Computed values

Crystal, Space group, Case, Method, Remark, Mean atomic volume [Å^3/atom], expt.
Cs2Ge2O3, No. 166, -, DFT-HSE06, -, 24, -
Ag6TeO6 (silver orthotellurate), No. 148, -, DFT-PBEsol, -, 14, -
NaMgPO4 (sodium magnesium phosphate), No. 82, under an applied pressure of 20 GPa, DFT-PBEsol, -, 11, "NaMgPO4 (P212121) at ambient pressure: volume = 10.93 Å³/atom (293 K, diffraction)"
RbAsS2, No. 9, -, DFT-r2SCAN, -, 32, -
tetragonal BTO, No. 99, -1.6% isotropic strain within the (110) plane, rigid-ion Morse (force field), doubtful, 13, unstrained BaTiO3 (P4mm): volume = 12.86 Å³/atom (diffraction)
Zr3Co, Cmcm, -, DFT-r2SCAN, -, 20, volume = 19.83 Å³/atom (diffraction)
LaOF (lanthanum oxyfluoride), No. 129, -, DFT-r2SCAN, -, 14, volume = 16.32 Å³/atom (diffraction)
CuNO3, R-3c, -, vdW-DF2, -, 11, -
AlGaSc4N6, No. 38, -, DFT-HSE06, -, 11, -
PdHf4, No. 139, -, OFR2, -, 20, -
KN3 (potassium azide), No. 123, -, DFT-HSE06, -, 18, KN3 (I4/mcm): volume = 16.62 Å³/atom (diffraction)
InCu2SbO6, No. 146, -, DFT-PBEsol, -, 11, -
2H-tungsten disulphide, No. 194, -, DFT (LDA), -, 17, volume = 17.68 Å³/atom (diffraction)
L12 Rh3V, -, uniaxial [111] strain of +0.75%, rev-vdW-DF2, -, 14, unstrained Rh3V (Pm-3m): volume = 13.66 Å³/atom (diffraction)
La4CS2, No. 65, -, optB88-vdW, -, 28, -
LuCu4In, F-43m, -, WC, -, 15, -
HgCd4SSe4, No. 160, -, r2SCAN+D4+SOC, -, 28, -
BaAu, P63/mmc, -, DFT-PBEsol, -, 33, BaAu (Pnma): volume = 32.83 Å³/atom (diffraction)
Cd4Zn2Al, I4/mmm, -, vdW-DF-cx, doubtful: it relaxed to a cell whose proportions differ from the given one's by over 8%, 20, -
Sn2ZnMgSe3Te, No. 8, -, HSE12s, -, 28, -
ordered Si0.5Sn0.5, No. 51, -, r2SCAN0, -, 26, -
TiHf2Sc6Mg3, No. 65, -, DFT-HSE06, -, 23, -
PtNi7, Fm-3m, -, AM05, -, 11, -
ordered Zn0.5Cd0.5Te, No. 8, -, DFT-HSE06, -, 32, -
Lu4PbBaO8, No. 38, -3% isotropic strain within the (001) plane, DFT-r2SCAN, -, 14, -
GaSb (gallium antimonide), -, -, mBEEF, -, 29, -
GaCo5, No. 65, -, MACE-MPA-0 (machine-learned potential), -, 11, -
Hg3NI3, No. 6, -, AM05, -, 30, -
Sc3Si5, No. 189, -, MS0, -, 17, -
AlZn3Pd4, No. 139, -, PET-OMat-S (machine-learned potential), -, 14, -
delafossite CuAlO2, R-3m, +2% biaxial strain in the (10-10) plane, DFT (LDA), -, 10, unstrained CuAlO2 (R-3m): volume = 10.04 Å³/atom (diffraction)
In3N2As, No. 186, -, DFT-r2SCAN, -, 19, -